Computed values

Q: What does HSE06+D3(BJ) give for WVSe<sub>3</sub>Te (#156)?
A: The volume is 20 Å³/atom.

Task: estimate the PBEsol result for PbGe<sub>8</sub>Si<sub>3</sub> (#156) (at 1 GPa).
Answer: lowest optical phonon at the zone centre (negative if imaginary) 28.30 cm⁻¹

Task: estimate the r2SCAN result for GaAl<sub>3</sub>N<sub>3</sub>As (#38).
Answer: formation energy -0.8 eV/atom

Q: What does MACE-MPA-0 (machine-learned potential) give for Nb<sub>2</sub>PdNiZn<sub>2</sub>In<sub>2</sub> (#115) (remark: doubtful: it relaxed to a cell whose proportions differ from the given one's by over 8%)?
A: The formation energy is 0.0 eV/atom.

Q: What does LDA give for MgZn<sub>3</sub>Se<sub>2</sub>Te<sub>2</sub> (#38)?
A: The electron effective mass is 0.10 m_e.

Task: estimate the HSE12s result for TaIrRhIn (#119).
Answer: volume 16 Å³/atom

Task: estimate the r2SCAN result for Ga2At3 (I41/amd) (remark: doubtful: the k-mesh, or the interpolation on it, may be too coarse).
Answer: density of states within about 0.2 eV of the Fermi level 0.138 states/eV per atom

Q: What does OFR2 give for CuNiP (#216)?
A: The volume is 12 Å³/atom.

Q: What does HISS+SOC give for Al<sub>4</sub>NP<sub>2</sub>As (#25) (+1% uniaxial strain along [001], other dimensions held)?
A: The calculated smallest direct gap is 1.813 eV.

Q: What does PET-MAD-S 1.6 (machine-learned potential) give for Mg<sub>2</sub>PtAg (#123) (remark: without LO-TO splitting)?
A: The highest zone-center phonon is 282 cm-1.

Task: estimate the SevenNet-l3i5 (machine-learned potential) result for Ba<sub>3</sub>Au<sub>2</sub>Zn<sub>2</sub>As<sub>4</sub> (#164) (-1.5% uniaxial strain along [1-100]).
Answer: energy relative to the unstrained cell 1.228 meV/atom and uniaxial stress, positive in tension -0.966 GPa

Task: estimate the r2SCAN result for TiAl3-type Pd<sub>3</sub>In (#139) (+1.5% uniaxial strain along [110]).
Answer: lattice constant a 4.156 Å, lattice constant c 7.432 Å, density 11.23 g/cm³, mean distance to the nearest neighbour 2.787 Å, shortest distance from In to its first shell of neighbours 2.787 Å and longest distance from In to its first shell of neighbours 2.960 Å
Experiment gives unstrained Pd3In (I4/mmm) a = 4.1, c = 7.476 Å.

Task: estimate the HSE06 result for SrLaAg<sub>2</sub>Sn<sub>2</sub> (#164).
Answer: volume 28 Å³/atom

Q: What does PBEsol give for ScWN3 (P21/m) (on the lattice of YWN3)?
A: The calculated smallest direct gap is 1.394 eV.

Task: estimate the PBEsol on HSE06 bands + SOC result for Na<sub>3</sub>AuO (#221) (+1% biaxial strain in the (001) plane).
Answer: electron mobility at 300 K (mean over directions) 134.1 cm²/(V s), electron mobility at 300 K (in the strained plane, on average) 138.0 cm²/(V s), electron mobility at 300 K (normal to the strained plane) 126.3 cm²/(V s), hole mobility at 300 K (mean over directions) 21.59 cm²/(V s), hole mobility at 300 K (in the strained plane, on average) 22.62 cm²/(V s) and hole mobility at 300 K (normal to the strained plane) 19.53 cm²/(V s)

Q: What does GFN1-xTB (tight binding) give for B4PAs2Sb (Pmm2) (+0.5% biaxial strain in the (100) plane)?
A: The volume is 14 Å³/atom.

Q: What does r2SCAN give for MgBi<sub>2</sub>O<sub>4</sub> (#12)?
A: The density is 7.994 g/cm³, the mean distance to the nearest neighbour is 2.100 Å, the lattice constant a is 10.31 Å, the lattice constant b is 3.365 Å, the lattice constant c is 6.701 Å and the β of the conventional cell is 115.2 °.

Task: estimate the r2SCAN result for AlSc<sub>2</sub>Zr (#123).
Answer: density of states within about 0.2 eV of the Fermi level 0.816 states/eV per atom, mean Fermi velocity 3.098 10⁵ m/s, Drude plasma energy (mean over directions) 3.738 eV, Drude plasma energy (in the basal plane) 4.133 eV, Drude plasma energy (along c) 2.785 eV and resistivity times mean free path, ρλ (mean over directions) 14.10 10⁻¹⁶ Ω m²

Task: estimate the LAK result for NbRh<sub>2</sub>Pt (#123).
Answer: formation energy -0.6 eV/atom

Task: estimate the HISS result for SrV<sub>2</sub>PdO<sub>8</sub> (#147).
Answer: calculated smallest direct gap 4.276 eV

Q: What does r2SCAN give for AlSbO<sub>4</sub> (#14) (on the lattice of ScSbO4)?
A: The calculated band gap is 1.4 eV.

Task: estimate the evGW0@r2SCAN result for ordered In<sub>0.5</sub>Sc<sub>0.5</sub>N (#122) (on the lattice of InGaN2).
Answer: calculated smallest direct gap 3.724 eV

Q: What does PBEsol give for ordered Cs<sub>1.5</sub>Li<sub>1.5</sub>Bi (#166) (remark: doubtful)?
A: The mean electronic relative permittivity is 7.076 and the long-wavelength refractive index (mean over directions) is 2.660.

Task: estimate the HSE06 result for Sn2AlTaO6 (R-3).
Answer: lowest optical phonon at the zone centre (negative if imaginary) -132.4 cm⁻¹